crystal & symmetry & system & theory & result & experiment \\
\hline
SrMg & Pm-3m, no. 221 & - & DFT-PBEsol & density of states within about 0.2 eV of the Fermi level 0.876 states/eV per atom; mean Fermi velocity 4.659 10⁵ m/s; shear modulus (Hill average) 13.32 GPa; Young's modulus (Hill average) 33.02 GPa; elastic constant C11 30.15 GPa; elastic constant C12 16.66 GPa & - \\
AgTi2 & I4/mmm, no. 139 & [001] axis strained uniaxially by -0.75% & r2SCAN+D3(BJ) & density of states within about 0.2 eV of the Fermi level 0.553 states/eV per atom; mean Fermi velocity 3.848 10⁵ m/s; energy relative to the unstrained cell 0.001 meV/atom; uniaxial stress, positive in tension -0.405 GPa & - \\
CuAu-type PtNi & - & (100) biaxial strain, ε = +2.4% & WC & density of states within about 0.2 eV of the Fermi level 1.562 states/eV per atom; mean Fermi velocity 3.082 10⁵ m/s; spin polarisation near the Fermi level -46.46 %; largest spin moment on one atom 0.689 μB & unstrained Ni0.5Pt0.5 (alloy, Fm-3m): ordered moment 0.28 μB (for Ni, magnetic diffuse neutron scattering) \\
Al3Pt2Co3 & R-3m, no. 166 & - & r2SCAN+rVV10 & density of states within about 0.2 eV of the Fermi level 0.489 states/eV per atom; spin polarisation near the Fermi level -42.90 %; largest spin moment on one atom 1.938 μB & - \\